First-principles data

HSE06+D3 run on wurtz-stannite Li2CdGeS4 finished: lattice parameter a = 7.671 Å, unit-cell edge length b = 6.692 Å, c-axis lattice parameter = 6.297 Å; vs experiment: a = 7.737, b = 6.85, c = 6.369 Å (296 K, diffraction, on the paper's own axes)
PBE+D3 run on orthorhombic SiSe2 (space group Ibam) finished: lattice parameter a = 5.859 Å, unit-cell edge length b = 9.484 Å, c-axis lattice parameter = 5.838 Å; vs experiment: a = 6.003 Å (quoted from Pearson's Handbook, on the paper's own axes)
r2SCAN+rVV10 run on Ti2GeC MAX phase finished: lattice parameter a = 3.077 Å, c-axis lattice parameter = 12.884 Å; vs experiment: a = 3.078, c = 12.934 Å (298 K)
BLYP run on D8₈ Mn5Si3 finished: lattice parameter a = 6.989 Å, c-axis lattice parameter = 4.892 Å; vs experiment: a = 6.91, c = 4.814 Å (Mn5Si3 type)
vdW-DF3-opt2 run on Ti5Si3 (space group P63/mcm) finished: lattice parameter a = 7.434 Å, c-axis lattice parameter = 5.092 Å; vs experiment: a = 7.49, c = 5.17 Å (D8_8)
LAK run on monoclinic Tl2Hg3Te4 (space group C2/c, No. 15) finished: lattice parameter a = 13.658 Å, unit-cell edge length b = 7.509 Å, c-axis lattice parameter = 15.221 Å, lattice parameter β = 117.09 deg
HSEsol run on FeSiO3 (space group Pbca) finished: lattice parameter a = 5.219 Å, unit-cell edge length b = 18.300 Å, c-axis lattice parameter = 9.009 Å; vs experiment: a = 5.236 Å (293 K, powder X-ray diffraction, on the paper's own axes)
AM05 run on chalcopyrite copper indium disulfide (space group I-42d, No. 122) finished: lattice parameter a = 5.498 Å, c-axis lattice parameter = 11.056 Å; vs experiment: a = 5.528, c = 11.08 Å (chalcopyrite, 298 K)
revTPSS run on monoclinic YCd4O(BO3)3 (space group Cm, No. 8) finished: lattice parameter a = 7.947 Å, unit-cell edge length b = 15.732 Å, c-axis lattice parameter = 3.501 Å, lattice parameter β = 99.97 deg
optB88-vdW run on GdN (space group Fm-3m) finished: lattice parameter a = 4.978 Å; vs experiment: a = 4.974 Å
r2SCAN+D3 run on Cu3Au-type PdCu3 finished: lattice parameter a = 3.646 Å; vs experiment: a = 3.662 Å (α', ordered Cu3Au type)
r2SCAN0 run on orthorhombic perovskite lanthanum gallium oxide finished: lattice parameter a = 5.464 Å, unit-cell edge length b = 7.730 Å, c-axis lattice parameter = 5.490 Å; vs experiment: a = 3.875 Å (perovskite, on the paper's own axes)
LDA run on monoclinic K2EuGeSe5 (space group P21/c, No. 14) finished: lattice parameter a = 11.559 Å, unit-cell edge length b = 9.681 Å, c-axis lattice parameter = 8.549 Å, lattice parameter β = 89.45 deg
r2SCAN+D4 run on Heusler Ni2HfAl (space group Fm-3m, No. 225) finished: lattice parameter a = 6.030 Å; vs experiment: a = 6.08 Å
HSE06 run on Zn2P2S6 (space group C2/m) finished: lattice parameter a = 5.981 Å, unit-cell edge length b = 10.361 Å, c-axis lattice parameter = 7.563 Å, lattice parameter β = 105.43 deg; vs experiment: a = 5.97 Å (on the paper's own axes)
r2SCAN0 run on Tb4GaSbS9 (space group Aea2) finished: lattice parameter a = 13.498 Å, unit-cell edge length b = 13.870 Å, c-axis lattice parameter = 14.119 Å; vs experiment: a = 13.53, b = 13.85, c = 14.05 Å (293 K, diffraction, on the paper's own axes)